DFT results

Ba3Cd2As4 (C2/m), (010) surface, 4.7 Å film / DFT (PBE) / specific surface energy: 0.57 J/m^2
monoclinic InAl2N3 (No. 6) / DFT-LDA (remark: doubtful: it includes the strain energy of another functional's geometry) / formation energy per atom: -1.16 eV per atom
hexagonal TiCu (No. 187), (11-20) slab, 7.9 Å film / DFT-LDA (remark: doubtful: it includes the strain energy of another functional's geometry) / specific surface energy: 2.09 J/m^2
cubic Hf3N4 (I-43d), C substituting for N, 1 in 16 / DFT (r2SCAN) / length of lattice vector a: 6.693 Å / average bond length at the dopant site (9 nearest neighbors): 2.411 Å / relative change in volume per atom: 0.359 %
orthorhombic SiSeS (No. 50), As at the Se position, 1 in 16 / PBE+D3 (remark: doubtful: it includes the strain energy of another functional's geometry) / substitution energy E_sub: 1.55 eV
rhombohedral ordered Sn0.25Ge0.75 (No. 160) / DFT (r2SCAN) / density of electronic states g(E) within roughly 0.2 eV on either side of the Fermi level: 0.038 states/eV per atom
orthorhombic Ga2Al2PN3 (No. 42), (110) slab, 11.9 Å film / DFT (PBE) / CBM depth below vacuum: 3.58 eV
alpha-SnSe (No. 62), free-standing 2D crystal, 2 layers / rev-vdW-DF2 / ionization energy: 4.53 eV [experiment: SnSe (orthorhombic (GeS-type, Pnma)): ionisation energy = 4.92 eV ((100) face, XPS secondary cut-off)]
GeSi2N4 (Pm), Sb substituting for Ge (site 2 of 2), 1 in 4 / DFT (PBE) / calculated largest spacing between adjacent energy levels near the Fermi level: 1.562 eV / calculated E_LUMO − E_HOMO: 0.223 eV
tetragonal In2AlNSb2 (No. 119), (100) slab, 6.2 Å film / DFT (PBE) / density of electronic states g(E) within roughly 0.2 eV on either side of the Fermi level: 0.194 states/eV per atom
RuO2 (P42/mnm), (001) surface, 4.6 Å film / RPBE (remark: doubtful: it includes the strain energy of another functional's geometry) / specific surface energy: 1.69 J/m^2
orthorhombic Ta3CN2 (No. 38), (010) slab, 18.3 Å film / DFT-LDA / WF: 4.49 eV
RbNaHI (P4mm), Te substituting for I, 25% Te / PW91 / net spin magnetic moment per cell: 1 μB / largest local magnetic moment (spin contribution): 0.318 μB
orthorhombic ordered Ge0.5Si0.5O2 (No. 20), P at the O position (site 1 of 2), 1 in 16 / PBE+D3(BJ) / net spin magnetic moment per cell: 1 μB / largest local magnetic moment (spin contribution): 0.376 μB
Na6PbO5 (I4mm), (100) surface, 3.9 Å film / DFT (PBE) / calculated VBM–CBM gap: 0.00 eV
rhombohedral YAlN2 (No. 166), (11-20) slab, 8.0 Å film / hybrid DFT (HSE06) / CBM depth below vacuum: 1.81 eV
TaMoS4 (P-6m2), Re substituting for Mo, 1 in 4 / PBE+D3(BJ) / density of electronic states g(E) within roughly 0.4 eV on either side of the Fermi level: 0.413 states/eV per atom
InTeI, Sb substituting for Te in a sheet, 25% Sb / DFT (PBE) (remark: doubtful) / net spin magnetic moment per cell: 0.333 μB / largest local magnetic moment (spin contribution): 0.043 μB
triclinic ordered Cd0.5Hg0.5Te (No. 1), neutral Cu at an interstitial site, 24-atom cell, from the pure elements / TPSS (remark: doubtful: it includes the strain energy of another functional's geometry) / formation energy: 0.91 eV
monoclinic SbOBr3 (No. 12) / r²SCAN+D3(BJ)-ATM (remark: doubtful: the average over energy may be far from the value at the Fermi level itself, and can even change the other way) / density of electronic states g(E) within roughly 0.4 eV on either side of the Fermi level: 0.186 states/eV per atom
B19 MoPt, (100) slab, 9.0 Å film / DFT (PBE) / density of electronic states g(E) within roughly 0.2 eV on either side of the Fermi level: 0.956 states/eV per atom
Hf5CN4 (I4/m) / PW91 / density of electronic states g(E) within roughly 0.4 eV on either side of the Fermi level: 0.273 states/eV per atom
monoclinic Hf2ZrTiN4 (No. 12) / DFT (PBEsol) / density of electronic states g(E) within roughly 0.2 eV on either side of the Fermi level: 0.356 states/eV per atom / Voigt–Reuss–Hill shear modulus: 167.0 GPa / Hill-averaged Young's modulus: 416.2 GPa / ν_VRH: 0.246 / longitudinal sound velocity vl (polycrystalline): 6.913 km/s / isotropic aggregate VS: 4.013 km/s
tetragonal Ba3SiO5 (No. 140) / DFT (PBEsol) / relative permittivity εr (electronic contribution, averaged over directions): 3.895 / static refractive index n(0) averaged over directions: 1.974 / refractive index difference ne − no: -0.015
monoclinic Mg4Zn2O5Cl (No. 8), close pair / DFT (PBE) (remark: doubtful: the cells may differ in a second way, such as a distortion that only some of them made, so their differences needn't come from the stated change) / calculated largest spacing between adjacent energy levels near the Fermi level: 2.186 eV / calculated E_LUMO − E_HOMO: 2.186 eV
fluorite CaF2, (110) slab, 9.4 Å film / HSE06@PBE / CBM depth below vacuum: 0.78 eV
hexagonal WSn2 (No. 180), (0001) slab, 12.5 Å film / PBEsol+SOC (remark: doubtful: it includes the strain energy of another functional's geometry) / specific surface energy: 1.00 J/m^2
orthorhombic ordered Sn0.25Si0.75 (No. 42), (010) slab, 4.8 Å film, hydrogen-capped / DFT (PBEsol) / calculated VBM–CBM gap: 0.98 eV
monoclinic SnPtS4 (No. 10), free-standing 2D crystal, 2 layers / DFT (PBE) / CBM depth below vacuum: 4.88 eV
trigonal InGaAsSb (No. 156), (11-20) slab, 8.6 Å film / B3LYP / ionization energy: 5.34 eV
Al2InGa3N3P3 (P31m), neutral P vacancy (next to 1 Al and 3 Ga), 36-atom cell / DFT (r2SCAN) / calculated E_LUMO − E_HOMO: 0.000 eV
monoclinic CoAgCu (No. 11) / MACE-MPA-0 (machine-learned potential) (remark: without LO-TO splitting) / highest optical phonon frequency at Γ: 231 cm⁻¹